compound	symmetry	case	expt.	functional	V/N [Å3/atom]
ZrHfSe$_{10}$	Amm2	biaxially strained by -2.4% in the (001) plane	-	optPBE-vdW	26.4
MgCa$_{2}$AsN	P4/mmm	-	-	SOGGA	18.8
V$_{2}$CsS$_{2}$O	P4/mmm	-	-	r2SCAN	19.9
cubic cesium lead trichloride	-	-	volume = 35.22 Å³/atom (diffraction)	vdW-DF-C09	35.4